ZrTiO4 in Pmn21; PBEsol; electron effective mass m* 0.93 m_e
CuAlTi2 in P4mm, tetragonal; PET-OMat-S (machine-learned potential); heat of formation -0.24 eV/atom
InNi2Sb in Pmn21, orthorhombic, +1% uniaxial deformation along [100]; PBE; density of electronic states g(E) within roughly 0.2 eV on either side of the Fermi level 0.370 states/eV per atom; strain energy 0.291 meV/atom; tension-positive uniaxial stress 0.351 GPa
SrBaHfTiO6 in P4/mmm, on the lattice of SrBaHfZrO6; PBEsol; theoretical lowest direct bandgap 1.918 eV
hafnium nitride in P63/mmc, hexagonal, uniaxially strained by +3.6% along [0001], zero transverse strain; PBEsol; theoretical energy band gap 0.00 eV; vs observed: unstrained HfN (Fm-3m): band gap = 0 eV (a metal, no gap)
SnSi2O6 in C2, monoclinic; LDA; theoretical energy band gap 3.08 eV
Ge5Si in P-3m1, -3% biaxial strain in the (0001) plane; r2SCAN; strain energy 27.75 meV/atom; average in-plane normal stress (+ tensile, − compressive) -6.798 GPa
CdAuSb in F-43m, cubic, uniaxially strained by +2.4% along [001], zero transverse strain; PBE; density of electronic states g(E) within roughly 0.2 eV on either side of the Fermi level 0.316 states/eV per atom; mean Fermi velocity ⟨vF⟩ 8.715 10⁵ m/s; strain energy 3.200 meV/atom; tension-positive uniaxial stress 1.895 GPa
B2 TiRu in Pm-3m, -1.6% biaxial strain in the (110) plane; PBE; density of electronic states g(E) within roughly 0.2 eV on either side of the Fermi level 0.273 states/eV per atom; mean Fermi velocity ⟨vF⟩ 6.484 10⁵ m/s; strain energy 9.254 meV/atom; average in-plane normal stress (+ tensile, − compressive) -6.494 GPa
SnZr3S8, sheet; PBE (remark: doubtful: the gap is so narrow that the bands may be crossed or inverted); theoretical energy band gap 0.05 eV
Ni2Pt4Ge3 in Amm2, orthorhombic, -0.5% uniaxial deformation along [001]; PBEsol; cell volume per atom 14.3 Å^3/atom
Al2CS in R3m, rhombohedral, +1% uniaxial deformation along [11-20]; LDA; theoretical lowest direct bandgap 1.653 eV
PdK2H4 in I4/mmm, tetragonal; PET-OMAD-S (machine-learned potential); cell volume per atom 18.0 Å^3/atom
ordered Zr0.75Hf0.25O2 in I-42m, tetragonal; PBEsol; theoretical lowest direct bandgap 4.158 eV
beta-zinc metaphosphate, -0.5% uniaxial deformation along [010]; PBEsol; unit-cell parameter a 7.688 angstrom; cell parameter along the b axis 7.626 angstrom; unit-cell parameter c 16.47 angstrom; mass density 3.075 g/cc; ⟨dNN⟩ 1.563 angstrom; minimum distance from P to its nearest neighbors 1.488 angstrom; vs observed: ZnP2O6 (Cc): a = 7.635, b = 7.608, c = 16.335 Å (single crystal, 293 K, single-crystal X-ray diffraction, on the paper's own axes); unstrained ZnP2O6 (amorphous): density = 2.88 g/cm³ (melt-quenched glass)
tetragonal InTe in I4/mcm; r2SCAN; cell volume per atom 33.3 Å^3/atom; vs observed: InTe (Fm-3m): volume = 29.22 Å³/atom (diffraction)